Simulation summary

| crystal | symmetry | case | functional | remark | calculated electronic band gap [eV] | expt. |
|---|---|---|---|---|---|---|
| Sc4InGeC2 | P-6m2 | - | HSE12+SOC | - | 0.00 | - |
| CdZn₄S₅ | Imm2, No. 44 | (100) facet, 3.8 Å thick film | GGA-PBEsol | - | 2.63 | CdZn4S5 (alloy, F-43m): band gap = 3.25 eV (film, 190 nm, optical absorption) |
| SrAu₂Sn₂ | P4/nmm, No. 129 | (100) facet, 9.3 Å thick film | rMS-RPBEl | - | 0.00 | - |
| MnFePd₃Ni₃ | Pmmm, No. 47 | - | GGA-PBEsol | - | 0.00 | - |
| As₂S₂Se | P2₁/c, No. 14 | - | rMGGAC | - | 1.78 | As2S2Se (amorphous): optical gap = 1.79 eV (298 K, photon energy where absorption coefficient is about 8 cm-1, optical transmission) |
| Al₄GaP₃As₂ | Cm, No. 8 | - | HSE | - | 1.89 | - |
| Fr2NbBr6 | Fm-3m | (110) surface, 15.2 Å film | HISS | - | 0.00 | - |
| In₂Al₃P₂As₃ | C2, No. 5 | (100) facet, 13.6 Å thick film | GGA-PBEsol | - | 1.01 | - |
| Cu3PS4 | P-43m | - | HSE | - | 0.88 | - |
| Zr4NiP | P4/mcc | (101) surface, 4.1 Å film | HSE | - | 0.00 | - |
| Ga3AlSeTe5 | Cm | (010) surface, 6.2 Å film | DFT-LDA | - | 1.18 | - |
| MgZrCo | Cmcm, No. 63 | (110) facet, 12.4 Å thick film | HSE | - | 0.00 | - |
| PdAuSb₂ | P-3m1, No. 164 | (10-10) facet, 14.7 Å thick film | HSE | - | 0.00 | - |
| Au₄Cu₂LiZn₂ | C2/m, No. 12 | - | GGA-PBEsol | - | 0.00 | - |
| IrSn₄ | - | thin (100)-oriented layer, ~13 Å thick | HSE | - | 0.00 | - |
| A-type yttrium(III) oxide | - | (10-11) facet, 11.1 Å thick film | HISS | - | 1.63 | bulk Y2O3 (Ia-3): band gap = 5.6 eV (approximate) |
| MgPtPdGe | F-43m, No. 216 | (110) facet, 6.6 Å thick film | HSE | - | 0.00 | - |
| CsAlSe₂ | Ama2, No. 40 | (110) facet, 11.0 Å thick film | HSE | - | 3.22 | - |
| MgZn2S2Se | Imm2 | (100) surface, 3.9 Å film | r²SCAN | - | 3.30 | - |
| PdPtAs₄ | P2₁/c, No. 14 | (001) facet, 9.0 Å thick film | r²SCAN | - | 0.00 | - |
| Au₃Ag₆In₂ | C2/m, No. 12 | (001) facet, 10.1 Å thick film | HSE12s | - | 0.00 | - |
| MgLaIrGe₂ | I-4m2, No. 119 | (100) facet, 12.5 Å thick film | rev-vdW-DF2 | - | 0.00 | - |
| Na5InS4 | P21/m | - | HSE | - | 3.09 | - |
| V₃AlN | Cmcm, No. 63 | - | HISS | - | 0.00 | - |
| Lu₄Sc₂IrO₁₂ | P1, No. 1 | - | HSE | - | 2.03 | - |
| CuSbS | Pnma | (010) surface, 5.9 Å film | GGA-PBEsol | - | 0.22 | - |
| KScO2 | P63/mmc | (11-20) surface, 8.0 Å film | HSE12 | - | 3.69 | - |
| TiRuAgAl | I-4m2 | (100) surface, 7.5 Å film | GGA-PBEsol | - | 0.00 | - |
| BaIr2PdGa4 | R-3m | - | BEEF-vdW | - | 0.00 | - |
| L12 Ni₃In | - | (311) facet, 6.7 Å thick film | HISS | - | 0.00 | bulk Ni3In (P63/mmc): band gap = 0 eV (a metal, no gap) |
| GeSi₃C | R-3m, No. 166 | (11-20) facet, 3.6 Å thick film | HISS | - | 0.00 | - |
| AgCuF₃ | Pnma, No. 62 | (100) facet, 5.5 Å thick film | HISS | doubtful: the cells may differ in a second way, such as a distortion that only some of them made, so their differences needn't come from the stated change | 3.92 | - |